Calculated properties

Task: estimate the PET-OMat-S (machine-learned potential) result for MoAg3 (space group Pmmm, #47).
Answer: shear modulus (Hill average) 45.19 GPa, Young's modulus (Hill average) 120.0 GPa, Poisson's ratio (Hill average) 0.328, longitudinal speed of sound in a polycrystal 4.167 km/s, transverse speed of sound in a polycrystal 2.110 km/s and elastic Debye temperature 273.0 K

Task: estimate the r2SCAN result for BaPdAsO6 (space group P312, #149).
Answer: formation energy -1.4 eV/atom

Task: estimate the r2SCAN result for CaAsPN4 (space group Cc, #9).
Answer: volume 13 Å³/atom

Q: What does MACE-MPA-0 (machine-learned potential) give for Nb2AlMo (space group P4/mmm, #123)?
A: The formation energy is -0.2 eV/atom.

Task: estimate the TPSS result for ordered Ga0.5Al0.5P (space group P-4m2, #115) (biaxially strained by -0.5% in the (001) plane).
Answer: volume 21 Å³/atom

Task: estimate the MACE-MPA-0 (machine-learned potential) result for Mo4C3 (space group I4/mmm, #139).
Answer: volume 11 Å³/atom

Q: What does evGW0@r2SCAN give for RbB2NbO6 (space group R-3, #148)?
A: The calculated smallest direct gap is 4.668 eV.

Q: What does LDA give for BeHgMnTe3 (space group Imm2) (remark: not the ground state; doubtful: it includes the strain energy of another functional's geometry)?
A: The formation energy is 0.0 eV/atom.

Q: What does Stillinger-Weber (force field) give for Hg6SSeTe4 (space group P3m1)?
A: The bulk modulus is 47 GPa.

Q: What does PBEsol give for Hg4ZnSe2Te3 (space group Imm2) (+4.5% shear strain between [001] and [010]) (remark: without LO-TO splitting)?
A: The highest zone-center phonon is 181 cm-1.

Task: estimate the HSE06 result for ZrSi3C4 (space group R3m, #160).
Answer: calculated smallest direct gap 1.721 eV

Q: What does r2SCAN give for FeIr2Rh (space group I-4m2) (at 2 GPa)?
A: The calculated band gap is 0.0 eV.

Q: What does MACE-MPA-0 (machine-learned potential) give for LiNbO3-type ZnTiO3 (space group R3c) (+1.5% biaxial strain in the (0001) plane)?
A: The volume is 11 Å³/atom.

Task: estimate the GAM result for ordered In0.6Al0.4P0.2Sb0.8 (space group R3m, #160) (under biaxial strain of +3% in the (0001) plane, other dimensions fixed).
Answer: energy relative to the unstrained cell 15.84 meV/atom and mean in-plane stress, positive in tension 2.463 GPa

Q: What does SOGGA11 give for δ′-dititanium nitride (biaxially strained by -1% in the (100) plane)?
A: The volume is 13 Å³/atom.
Measurements on unstrained Ti2N (I41/amd) find a volume of 12.58 Å³/atom (diffraction).

Task: estimate the PET-MAD-S 1.6 (machine-learned potential) result for Nb2W3Mo4 (space group P-3m1, #164) (biaxially strained by +0.5% in the (0001) plane).
Answer: energy relative to the unstrained cell 0.832 meV/atom and mean in-plane stress, positive in tension 1.639 GPa

Q: What does PET-OMat-S (machine-learned potential) give for ZnGeN2 (space group I-42d)?
A: The formation energy is -0.2 eV/atom.

Task: estimate the r2SCAN+D4 result for Sr4ZnS5 (space group I4/mmm, #139).
Answer: electron effective mass 0.38 m_e

Q: What does PBEsol give for ordered Mg0.25Zn0.75Se (space group P-4m2, #115)?
A: The elastic constant C13 is 49.79 GPa, the elastic constant C33 is 81.96 GPa, the elastic constant C44 is 30.83 GPa, the Poisson's ratio (Hill average) is 0.325, the longitudinal speed of sound in a polycrystal is 4.377 km/s and the transverse speed of sound in a polycrystal is 2.228 km/s.

Task: estimate the HSE06 result for HfNbCu (space group P4/nmm).
Answer: calculated band gap 0.0 eV

Task: estimate the r2SCAN result for Ba2LaSbO6 (space group Fm-3m, #225) (with the lattice vectors of Ba2YSbO6).
Answer: calculated smallest direct gap 5.090 eV

Q: What does PBEsol give for Hg4Mg2SeTe5 (space group Cm, #8)?
A: The elastic Debye temperature is 147.7 K.

Q: What does PBEsol give for CaFe2Al3 (space group P4/mmm) (remark: doubtful: it relaxed to a cell whose proportions differ from the given one's by over 8%)?
A: The volume is 15 Å³/atom.

Q: What does rev-vdW-DF2 give for BTe (space group P-3m1, #164)?
A: The calculated band gap is 1.5 eV.